According to LAK, Reuss's bound, as under hydrostatic pressure, Y-124 (Ba2YCu4O8) has a K_0 of 104 GPa. When it is measured, the bulk modulus is 120 GPa (adiabatic).
According to DFT-r2SCAN, Ba5(BO3)3F in Pnma has a cohesive energy (E_c) of 6.18 eV/atom.
According to rev-vdW-DF2, pyrochlore Yb2Ti2O7 has a total magnetic moment per atom of 0.2 Bohr magnetons per atom.
At the r2SCANh level, AlSb in F-43m shows a formation energy of -0.3 eV/atom. Experimentally, it has a formation enthalpy of -50.2 kJ/mol (zincblende, 300 K).
According to r2SCANh, C15 HfV2 in Fd-3m (remark: in its own antiferromagnetic order) has a total magnetic moment per atom of 0.0 Bohr magnetons per atom.
According to SCAN, chalcopyrite-type ZnGeP2 has a rigidity modulus μ of the isotropic aggregate of 55.6 GPa, an effective isotropic Young modulus Y of 137 GPa, a Poisson's ratio (polycrystalline average) of 0.233, an elastic stiffness constant C11 of 137 GPa, an elastic stiffness constant C12 of 59.3 GPa and an elastic stiffness constant C13 of 60.3 GPa.
At the B3LYP level, 2-MnP4 shows a total magnetic moment per atom of 0.0 Bohr magnetons per atom.
According to DFT-HSE06, FeB-type TiB has a formation energy of -0.9 eV/atom. Experiment gives TiB (Pnma) a formation enthalpy of -158.8 kJ/mol (literature value).
According to DFT-r2SCAN, CdCl2-type CoCl2 has a formation energy of -1.0 eV/atom. Experiment gives it a formation enthalpy of -313 kJ/mol (CdCl2 type).
At the LAK level, Cs in Fm-3m shows an average volume per atom of 118 Å³ per atom. As measured, Cs (Im-3m) has a volume of 111.66 Å³/atom (78 K, diffraction).
At the r2SCAN+D4 level, L10 FePt shows an average volume per atom of 14 Å³ per atom. When it is measured, the volume is 13.70 Å³/atom (diffraction).
According to MS2, gamma-CuBr in F-43m has a zone-centre transverse optical phonon frequency of 131 cm-1. Measurements on it find a zone-centre TO phonon of 135 cm⁻¹ (zincblende, 40 K).
At the PBE0 level, tetragonal BaTiO3 in P4mm shows a calculated minimum direct band gap of 4.61 eV. Experimentally, BaTiO3 (P4mm) has a smallest direct gap of 3.05 eV (tetragonal, single crystal, 298 K, from k^2 extrapolation, optical absorption edge).
According to optB88-vdW, CaTi2O4-type MgCr2O4 has an elastic stiffness constant C33 of 366 GPa, an elastic stiffness constant C44 of 121 GPa and an elastic stiffness constant C66 of 117 GPa.
At the MS2 level, alpha-alane (AlH3) shows an average volume per atom of 8 Å³ per atom. In experiments on AlH3 (Pnnm), the volume is 9.52 Å³/atom (293 K, diffraction).
According to BLYP, sulvanite Cu3VS4 in P-43m (remark: without LO-TO splitting) has a highest phonon wavenumber at q = 0 (without LO–TO splitting) of 417 cm-1.
At the DFT-PBE level, monoclinic CeMoO4Cl in Pc shows a local spin moment on Mo of 0.06 Bohr magnetons.
According to r2SCAN+D4, tetragonal PtHg2 in P4/mmm has a formation energy of -0.1 eV/atom. In the lab, PtHg2 (P4/mmm) shows a formation enthalpy of -5.5 kcal/mol.
According to SCAN, orthorhombic CaZn2 in Imma has a rigidity modulus μ of the isotropic aggregate of 28.8 GPa, an effective isotropic Young modulus Y of 73.0 GPa, a Poisson's ratio (polycrystalline average) of 0.267, an elastic stiffness constant C11 of 121 GPa, an elastic stiffness constant C12 of 14.7 GPa and an elastic stiffness constant C13 of 39.7 GPa.
According to DFT-r2SCAN, hexagonal Hf5Sn3 in P63/mcm has an average volume per atom of 22 Å³ per atom. As measured, it has a volume of 21.79 Å³/atom (diffraction).
At the PBE0 level, rhombohedral CoTiO3 in R-3 shows an ε_∞ of 5.08. As measured, it has an electronic permittivity of 5.18 (ilmenite, single crystal, in the basal plane, 300 K, far-infrared reflectivity fit).
At the revTPSS level, rhombohedral VCl3 in R-3 (remark: it relaxed far from the starting structure) shows an average volume per atom of 30 Å³ per atom. In the lab, it shows a volume of 22.62 Å³/atom (diffraction).
According to r2SCAN+rVV10, orthorhombic Li2GeO3 in Cmc21 (remark: without LO-TO splitting) has a highest phonon wavenumber at q = 0 (without LO–TO splitting) of 813 cm-1.
According to revPBE, monoclinic BaGa2Si2O8 in C2/c has an ε(0) of 9. When BaGa2Si2O8 (phase not stated) is measured, the static permittivity is 7.6 (ceramic, at microwave frequency).